Calculated properties

CaRu2S4O2 (C2) by PBEsol => unit cell dimension a 5.977 Å, unit cell dimension b 10.01 Å, lattice parameter c 4.892 Å, D_calc 4.578 g/cc, mean NN distance 2.148 Å, angle between the a and c axes of the conventional cell 93.84 degrees
RuIn3 (P42/mnm, No. 136), +1.2% biaxial strain in the (110) plane by r²SCAN => unit cell dimension a 7.037 Å, lattice parameter c 7.386 Å, D_calc 8.093 g/cc, mean NN distance 2.681 Å, shortest In–neighbor distance in the first coordination shell 2.637 Å, maximum distance from In to its first-shell neighbors 2.803 Å [measured: unstrained RuIn3 (P42/mnm): a = 6.995, c = 7.236 Å (powder X-ray diffraction)]
zinc blende scandium nitride (F-43m, No. 216) by r²SCAN => unit cell dimension a 4.872 Å, D_calc 3.387 g/cc, mean NN distance 2.110 Å, mean interatomic distance between scandium and its 4 nearest neighbouring atoms 2.110 Å [measured: ScN (B1, Fm-3m): density = 4.21 g/cm³]
MgO (Fm-3m) by r²SCAN => unit cell dimension a 4.204 Å, D_calc 3.602 g/cc, mean NN distance 2.102 Å, minimum distance from Mg to any other atom 2.102 Å [measured: a = 4.211 Å (periclase, powder, from sulfate calcined at 1200-1500 C, 30 nm crystallites), density = 3.58 g/cm³ (Irtran 5)]
IrCo2Ga3 (P4/mmm, No. 123) by r²SCAN => unit cell dimension a 2.917 Å, D_calc 11.57 g/cc, mean NN distance 2.502 Å, mean interatomic distance between gallium and its 14 nearest neighbouring atoms 2.695 Å
Ca2CuO2Cl (R-3m) by r²SCAN => unit cell dimension a 3.742 Å, lattice parameter c 26.98 Å, D_calc 3.216 g/cc, mean NN distance 2.152 Å
monoclinic hafnia (P21/c, No. 14), +1% uniaxial strain along [001] by r²SCAN => unit cell dimension a 5.093 Å, unit cell dimension b 5.138 Å, lattice parameter c 5.322 Å, D_calc 10.18 g/cc, mean NN distance 2.063 Å, shortest O–neighbor distance in the first coordination shell 2.029 Å [measured: HfO2 (P21/c): a = 5.117, b = 5.175, c = 5.291 Å (on the paper's own axes); unstrained HfO2 (monoclinic, baddeleyite type, P21/c): density = 10.108 g/cm³ (298 K, X-ray density)]
MgZnS2 (I-42d), at 2 GPa by r²SCAN => unit cell dimension a 5.488 Å, lattice parameter c 10.90 Å, D_calc 3.111 g/cc, mean NN distance 2.348 Å, shortest Zn–neighbor distance in the first coordination shell 2.324 Å, maximum distance from Zn to its first-shell neighbors 2.324 Å
Cs3KAu2AsP (Pm, No. 6) by r²SCAN => unit cell dimension a 6.478 Å, unit cell dimension b 6.628 Å, lattice parameter c 6.840 Å, D_calc 5.619 g/cc, mean NN distance 3.017 Å, angle between the a and c axes of the conventional cell 109.4 degrees
Sc2Ni2Ge (Immm, No. 71) by r²SCAN => unit cell dimension a 4.012 Å, unit cell dimension b 5.035 Å, lattice parameter c 7.744 Å, D_calc 5.943 g/cc, mean NN distance 2.502 Å, shortest Ni–neighbor distance in the first coordination shell 2.363 Å
Mg4ZnO5 (Immm), at 4 GPa by r²SCAN => unit cell dimension a 2.958 Å, unit cell dimension b 4.180 Å, lattice parameter c 14.79 Å, D_calc 4.406 g/cc, mean NN distance 2.080 Å, shortest Mg–neighbor distance in the first coordination shell 2.069 Å
ordered Si0.5Sn0.5 (Imm2, No. 44), at 1 GPa by r²SCAN => unit cell dimension a 4.229 Å, unit cell dimension b 7.313 Å, lattice parameter c 7.277 Å, D_calc 4.332 g/cc, mean NN distance 2.470 Å, shortest Si–neighbor distance in the first coordination shell 2.361 Å
InAlSe2Te (Cm), -1.6% biaxial strain in the (001) plane by r2SCAN+D3(BJ) => unit cell dimension a 6.810 Å, unit cell dimension b 3.797 Å, lattice parameter c 9.834 Å, D_calc 5.582 g/cc, mean NN distance 2.592 Å, shortest Te–neighbor distance in the first coordination shell 2.793 Å
CsCuSe (Cmcm), +1.2% uniaxial strain along [100] by r²SCAN => unit cell dimension a 5.603 Å, unit cell dimension b 15.43 Å, lattice parameter c 5.132 Å, D_calc 4.123 g/cc, mean NN distance 2.729 Å, shortest Se–neighbor distance in the first coordination shell 2.268 Å
Au2Ag8InSb (C2/m, No. 12), at 2.5 GPa by r²SCAN => unit cell dimension a 8.258 Å, unit cell dimension b 8.193 Å, lattice parameter c 6.665 Å, D_calc 11.55 g/cc, mean NN distance 2.886 Å, shortest Au–neighbor distance in the first coordination shell 2.908 Å
Ca2GdO3 (P-3m1, No. 164) by PBEsol (remark: not the ground state) => unit cell dimension a 3.369 Å, lattice parameter c 8.365 Å, D_calc 5.762 g/cc, mean NN distance 2.388 Å
KCaBi (P4/nmm, No. 129) by r²SCAN => unit cell dimension a 5.394 Å, lattice parameter c 8.426 Å, D_calc 3.904 g/cc, mean NN distance 3.342 Å, mean interatomic distance between bismuth and its 5 nearest neighbouring atoms 3.292 Å
Ti5NbC3N3 (P3m1, No. 156) by r²SCAN => unit cell dimension a 3.043 Å, lattice parameter c 14.98 Å, D_calc 5.671 g/cc, mean NN distance 2.144 Å
GeSi5 (I-4m2), at 2 GPa by r²SCAN => unit cell dimension a 3.847 Å, lattice parameter c 16.28 Å, D_calc 2.936 g/cc, mean NN distance 2.348 Å, shortest Si–neighbor distance in the first coordination shell 2.342 Å, maximum distance from Si to its first-shell neighbors 2.374 Å
NbRuIrCo (Pmmm), at 4.5 GPa by r²SCAN => unit cell dimension a 3.746 Å, unit cell dimension b 3.773 Å, lattice parameter c 3.835 Å, D_calc 13.64 g/cc, mean NN distance 2.658 Å, shortest Ru–neighbor distance in the first coordination shell 2.658 Å
YScIn2N4 (R-3m, No. 166), at 15 GPa by PBEsol => unit cell dimension a 3.255 Å, lattice parameter c 30.69 Å, D_calc 7.421 g/cc, mean NN distance 2.261 Å, shortest N–neighbor distance in the first coordination shell 2.217 Å, maximum distance from N to its first-shell neighbors 2.306 Å
HfZr2B6 (P6/mmm, No. 191) by r²SCAN => unit cell dimension a 5.467 Å, lattice parameter c 3.530 Å, D_calc 7.737 g/cc, mean NN distance 2.056 Å
Zr5Ag (P4/mmm, No. 123) by r²SCAN => unit cell dimension a 3.208 Å, lattice parameter c 12.96 Å, D_calc 7.019 g/cc, mean NN distance 3.103 Å
Hg2SSe (I-42d) by r²SCAN => unit cell dimension a 6.057 Å, lattice parameter c 12.10 Å, D_calc 7.667 g/cc, mean NN distance 2.597 Å, mean interatomic distance between mercury and its 4 nearest neighbouring atoms 2.622 Å
Sc3Ni2Zn (P4/mmm, No. 123) by PBEsol => unit cell dimension a 3.181 Å, lattice parameter c 9.564 Å, D_calc 5.451 g/cc, mean NN distance 2.728 Å
MnCuGa (P63/mmc) by r²SCAN => unit cell dimension a 4.162 Å, lattice parameter c 5.429 Å, D_calc 7.675 g/cc, mean NN distance 2.507 Å, shortest Cu–neighbor distance in the first coordination shell 2.403 Å, maximum distance from Cu to its first-shell neighbors 2.760 Å
CdInGaSe2Te2 (C2, No. 5), at 4 GPa by r²SCAN => unit cell dimension a 8.305 Å, unit cell dimension b 11.11 Å, lattice parameter c 5.950 Å, D_calc 5.925 g/cc, mean NN distance 2.514 Å, shortest Ga–neighbor distance in the first coordination shell 2.410 Å
Zr6WPt (I4/mmm), -1.6% uniaxial strain along [110] by r²SCAN => unit cell dimension a 4.679 Å, lattice parameter c 15.08 Å, D_calc 9.317 g/cc, mean NN distance 2.922 Å, shortest Zr–neighbor distance in the first coordination shell 2.872 Å, maximum distance from Zr to its first-shell neighbors 3.882 Å
Pt2NiAl3 (R3m, No. 160), -0.5% biaxial strain in the (11-20) plane by r²SCAN => unit cell dimension a 4.040 Å, lattice parameter c 20.77 Å, D_calc 8.938 g/cc, mean NN distance 2.496 Å, shortest Pt–neighbor distance in the first coordination shell 2.479 Å, maximum distance from Pt to its first-shell neighbors 2.593 Å
In4GaAs4Sb (I-4m2, No. 119), +1.5% biaxial strain in the (001) plane by r²SCAN => unit cell dimension a 4.386 Å, lattice parameter c 30.11 Å, D_calc 5.449 g/cc, mean NN distance 2.638 Å, shortest Ga–neighbor distance in the first coordination shell 2.543 Å, maximum distance from Ga to its first-shell neighbors 2.543 Å
TiV5W2 (I4/mmm, No. 139) by r²SCAN => unit cell dimension a 6.117 Å, lattice parameter c 6.106 Å, D_calc 9.744 g/cc, mean NN distance 2.647 Å
NaGeCl3 (R3c, No. 161), +2.25% biaxial strain in the (0001) plane by r²SCAN => unit cell dimension a 7.346 Å, lattice parameter c 19.66 Å, D_calc 2.190 g/cc, mean NN distance 2.452 Å, shortest Cl–neighbor distance in the first coordination shell 2.372 Å, maximum distance from Cl to its first-shell neighbors 2.372 Å